Simulation summary

Task: estimate the HSE06 result for rhombohedral ordered YAl0.5Ga0.5N2 in R3m.
Answer: calculated band gap 1.6 eV

Q: What does PBE+SOC give for a sheet of Re2SSe3?
A: The calculated band gap is 0.0 eV.

Task: estimate the GW (G0W0@PBE) result for orthorhombic CsSnClI2 in Pmmm.
Answer: calculated band gap 2.7 eV

Task: estimate the r²SCAN result for cubic Li2NiIn in F-43m (+1.2% biaxial strain in the (111) plane).
Answer: calculated band gap 0.0 eV

Task: estimate the GGA-PBEsol result for monoclinic ordered Sn0.25Si0.75O2 in C2 (-1.5% biaxial strain in the (001) plane).
Answer: calculated band gap 3.5 eV

Task: estimate the r²SCAN result for monoclinic Pb3CdSe4 in C2/m (+3% biaxial strain in the (100) plane, other dimensions held).
Answer: calculated band gap 1.1 eV

Task: estimate the HSE06@PBE result for monoclinic GaAl2P3 in Cm.
Answer: calculated band gap 2.4 eV

Q: What does optB88-vdW give for tetragonal NiAg2Cu4 in I4mm (-1.5% biaxial strain in the (001) plane)?
A: The calculated band gap is 0.0 eV.

Q: What does GGA-PBE give for GeGaSbS4 in I-4m2?
A: The calculated band gap is 0.0 eV.

When W0.5Mo0.5SSe (alloy, P63/mmc) is measured, the optical gap is 1.74 eV (nanostructure, UV-Vis absorbance).
Task: estimate the GW (G0W0@PBEsol) result for rhombohedral ordered W0.5Mo0.5SSe in R3m.
Answer: calculated band gap 1.1 eV

In the lab, unstrained SiO2 (hexagonal, P3121) shows a band gap of 8.9 eV (direct).
Q: What does HSE06@PBE give for α-quartz SiO2 (+0.75% uniaxial strain along [0001])?
A: The calculated band gap is 7.7 eV.

Task: estimate the GLLB-SC result for monoclinic Na3AlP2 in C2/c (-1.5% biaxial strain in the (001) plane).
Answer: calculated band gap 3.4 eV